TiMo₇ [Cmmm] was studied in HSE06 hybrid DFT, where its density of states within about 0.2 eV of the Fermi level equals 0.363 states/eV per atom.
Within r2SCAN meta-GGA, C38-type MnAlGe (at 5 GPa) is found to have a density of states within about 0.2 eV of the Fermi level of 0.302 states/eV per atom, a spin polarisation near the Fermi level of 43.55 % and a largest spin moment on one atom of 2.492 μB. In experiments on MnAlGe (P4/nmm) at ambient pressure, the ordered moment is 1.4 μB (powder, for Mn, neutron diffraction).
Within MN15-L, BaAgZn₂ [Fm-3m] is found to have a density of states within about 0.2 eV of the Fermi level of 0.869 states/eV per atom and a mean Fermi velocity of 4.192 10⁵ m/s.
Within HSE06 hybrid DFT, TiHfN₂ [R-3m] is found to have a density of states within about 0.2 eV of the Fermi level of 0.324 states/eV per atom and a mean Fermi velocity of 7.765 10⁵ m/s.
MnFe₅ [F-43m] (at 5 GPa) was studied in HSE06 hybrid DFT (remark: doubtful: the run may have ended in a false, metastable or unconverged electronic or spin state), where its density of states within about 0.2 eV of the Fermi level equals 0.775 states/eV per atom and its spin polarisation near the Fermi level equals -74.10 %.
Cu2GeSTe2 [Imm2] was studied in WC, where its density of states within about 0.2 eV of the Fermi level equals 0.282 states/eV per atom.
Within HSE06 hybrid DFT, Ti₄AgAl₃ [I4/mmm] (on the lattice of Sc4AgAl3) is found to have a density of states within about 0.2 eV of the Fermi level of 0.647 states/eV per atom.
Within r2SCAN meta-GGA, LaY₂In₃ [P4/mmm] is found to have a density of states within about 0.2 eV of the Fermi level of 0.487 states/eV per atom.
Within MS-B86bl, hexagonal Pd₂Ge (-1% biaxial strain in the (0001) plane) is found to have a density of states within about 0.2 eV of the Fermi level of 0.209 states/eV per atom, an energy relative to the unstrained cell of 2.111 meV/atom and a mean in-plane stress, positive in tension of -2.154 GPa.
Within SCAN+rVV10, Ta₄GeSi [I422] is found to have a density of states within about 0.2 eV of the Fermi level of 0.550 states/eV per atom.
LaScNiCu [Amm2] (on the lattice of LaYNiCu) was studied in HSE06 hybrid DFT, where its density of states within about 0.2 eV of the Fermi level equals 0.713 states/eV per atom.
Within DFT-LDA, IrIn₆ [P4/mmm] (-1.5% biaxial strain in the (110) plane) is found to have a density of states within about 0.2 eV of the Fermi level of 0.458 states/eV per atom.
TaSe₂ [R-3m] was studied in HSE06+D3(BJ), where its density of states within about 0.2 eV of the Fermi level equals 0.410 states/eV per atom and its mean Fermi velocity equals 6.562 10⁵ m/s.
FePtF₆ [R-3] was studied in r2SCAN meta-GGA, where its density of states within about 0.2 eV of the Fermi level equals 0.292 states/eV per atom, its spin polarisation near the Fermi level equals -100 % and its largest spin moment on one atom equals 3.939 μB.
Within LAK, WMnAl [I4mm] is found to have a density of states within about 0.2 eV of the Fermi level of 0.447 states/eV per atom and a mean Fermi velocity of 3.501 10⁵ m/s.
SnGe [P6₃mc] (+1% uniaxial strain along [0001], other dimensions held) was studied in r2SCAN meta-GGA, where its density of states within about 0.2 eV of the Fermi level equals 0.017 states/eV per atom, its energy relative to the unstrained cell equals 0.894 meV/atom and its uniaxial stress, positive in tension equals 1.233 GPa.
HfNb₅ [Cmmm] was studied in mBEEF, where its density of states within about 0.2 eV of the Fermi level equals 1.484 states/eV per atom.
RhPt5 [C2/m] (+1.2% uniaxial strain along [100]) was studied in HSEsol, where its density of states within about 0.2 eV of the Fermi level equals 1.278 states/eV per atom, its energy relative to the unstrained cell equals 1.364 meV/atom and its uniaxial stress, positive in tension equals 1.729 GPa.
Within r2SCAN meta-GGA, MnFe₂Co [R-3m] is found to have a density of states within about 0.2 eV of the Fermi level of 0.683 states/eV per atom, a mean Fermi velocity of 3.673 10⁵ m/s, a spin polarisation near the Fermi level of -52.83 % and a largest spin moment on one atom of 3.462 μB.
Within r²SCAN+D3(BJ), TiSn₂Se₆ [C2/m] (-3.6% uniaxial strain along [010], other dimensions held) is found to have a density of states within about 0.2 eV of the Fermi level of 0.168 states/eV per atom, an energy relative to the unstrained cell of 12.63 meV/atom and a uniaxial stress, positive in tension of -4.331 GPa.
Within WC, W2NbRu2Cu [P4mm] is found to have a density of states within about 0.2 eV of the Fermi level of 0.972 states/eV per atom.
Within HSE06 hybrid DFT, BaPt₄Cd [F-43m] is found to have a density of states within about 0.2 eV of the Fermi level of 0.472 states/eV per atom.
Within HSE06 hybrid DFT, Nb3Au2 [I4/mmm] is found to have a density of states within about 0.2 eV of the Fermi level of 0.512 states/eV per atom.
Within GGA-PBEsol, CaPtZn2 [P4/mmm] is found to have a density of states within about 0.2 eV of the Fermi level of 0.398 states/eV per atom, a shear modulus (Hill average) of 28.31 GPa, a Young's modulus (Hill average) of 76.24 GPa, an elastic constant C11 of 114.9 GPa, an elastic constant C12 of 79.31 GPa and an elastic constant C13 of 60.93 GPa.
YRu₂P₂ [I4/mmm] was studied in MS-PBEl, where its density of states within about 0.2 eV of the Fermi level equals 0.357 states/eV per atom.
LaZrN₂ [R-3m] was studied in GGA-PBEsol, where its density of states within about 0.2 eV of the Fermi level equals 0.266 states/eV per atom, its mean Fermi velocity equals 7.358 10⁵ m/s, its shear modulus (Hill average) equals 123.1 GPa, its Young's modulus (Hill average) equals 304.8 GPa, its elastic constant C11 equals 334.2 GPa and its elastic constant C12 equals 88.29 GPa.
La₂GaNiB₂N₂ [P-4m2] was studied in r2SCAN meta-GGA, where its density of states within about 0.2 eV of the Fermi level equals 0.311 states/eV per atom.
Nb₂IrCo₃ [R-3m] (on the lattice of Zr2IrCo3) was studied in r2SCAN meta-GGA, where its density of states within about 0.2 eV of the Fermi level equals 0.874 states/eV per atom, its spin polarisation near the Fermi level equals -15.15 % and its largest spin moment on one atom equals 1.786 μB.
HfTaNbC₃ [P3m1] (+2.4% biaxial strain in the (11-20) plane) was studied in EV93, where its density of states within about 0.2 eV of the Fermi level equals 0.294 states/eV per atom.
Within GGA-PBEsol, Mn2FeGa [F-43m] (-3% biaxial strain in the (001) plane, other dimensions held) (remark: doubtful) is found to have a density of states within about 0.2 eV of the Fermi level of 1.070 states/eV per atom, a mean Fermi velocity of 1.327 10⁵ m/s, a spin polarisation near the Fermi level of 83.57 %, a largest spin moment on one atom of 2.239 μB, an energy relative to the unstrained cell of 28.01 meV/atom and a mean in-plane stress, positive in tension of -14.24 GPa.
Within rVV10, Zr₂PbAsTe₂ [P-4m2] is found to have a density of states within about 0.2 eV of the Fermi level of 0.448 states/eV per atom, a shear modulus (Hill average) of 34.11 GPa, a Young's modulus (Hill average) of 89.43 GPa, an elastic constant C11 of 109.9 GPa, an elastic constant C12 of 78.40 GPa and an elastic constant C13 of 48.20 GPa.
B2 MnPd [Pm-3m] (+1% biaxial strain in the (110) plane) was studied in DFT-LDA (remark: not the ground state), where its density of states within about 0.2 eV of the Fermi level equals 0.681 states/eV per atom, its spin polarisation near the Fermi level equals -60.14 %, its largest spin moment on one atom equals 3.694 μB, its energy relative to the unstrained cell equals 2.319 meV/atom and its mean in-plane stress, positive in tension equals 2.617 GPa. Experimentally, unstrained MnPd (CuAuI type, P4/mmm) has an ordered moment of 4.4 μB (for Mn, 298 K, neutron diffraction).